crystal	symmetry	case	observed	functional	remark	top zone-centre optical mode [1/cm]
rhombohedral SrAg2PbCl6 (strontium silver lead chloride)	No. 148	uniaxially strained by -1.5% along [1-100]	-	HSE06	without LO-TO splitting	225
PdAg2	P-3m1	on the lattice of PdZn2	-	SevenNet-0 (machine-learned potential)	without LO-TO splitting	248
AgInTe2	I-42d	+0.75% uniaxial strain along [110]	unstrained AgInTe2 (I-42d): highest zone-centre phonon = 168 cm⁻¹ (far-infrared reflectivity)	r2SCAN	without LO-TO splitting	163
monoclinic AlGa2AsO7	No. 8	-	-	r2SCAN	without LO-TO splitting	1007
SnCdTe2	P3m1	+3% biaxial strain in the (0001) plane, other dimensions held	-	r2SCAN+rVV10	without LO-TO splitting	167
tetragonal intermetallic Ta4Mo	No. 87	-	-	EAM (force field)	without LO-TO splitting	187
tetragonal intermetallic Hf4Mo	No. 87	-	-	r2SCAN	without LO-TO splitting	195
monoclinic GaSb3SeTe5	No. 6	-	-	r2SCAN+D3(BJ)	without LO-TO splitting	188
tetragonal GaP (gallium phosphide)	No. 87	1 GPa	GaP (zinc blende, F-43m) at ambient pressure: highest zone-centre phonon = 367 cm⁻¹ (Raman spectroscopy)	r2SCAN	without LO-TO splitting	389
orthorhombic intermetallic NbRuIrCo	No. 47	+0.8% biaxial strain parallel to (001)	-	MACE-MPA-0 (machine-learned potential)	without LO-TO splitting	194
cubic CaYCuSi (calcium yttrium copper silicide)	No. 216	-	-	r2SCAN	without LO-TO splitting	248
rhombohedral Ca2CuO2I	No. 166	-	-	PET-OMAD-S+D3(BJ) (machine-learned potential)	without LO-TO splitting	651
orthorhombic InSbSe3	No. 36	-	-	PET-OMat-S+D3(BJ) (machine-learned potential)	without LO-TO splitting	220
monoclinic Ga2AlB3N2P4	No. 8	+0.75% biaxial strain parallel to (001)	-	PET-OMAD-S (machine-learned potential)	without LO-TO splitting	891
Sr4Ti3O10	I4/mmm	+1.6% biaxial strain in the (110) plane	-	r2SCAN	without LO-TO splitting	696
epsilon-In2S3	-	[0001]–[1-100] shear strain: +3%	unstrained In2S3 (beta, I41/amd): highest zone-centre phonon = 368 cm⁻¹ (300 K, Raman)	LDA	without LO-TO splitting	353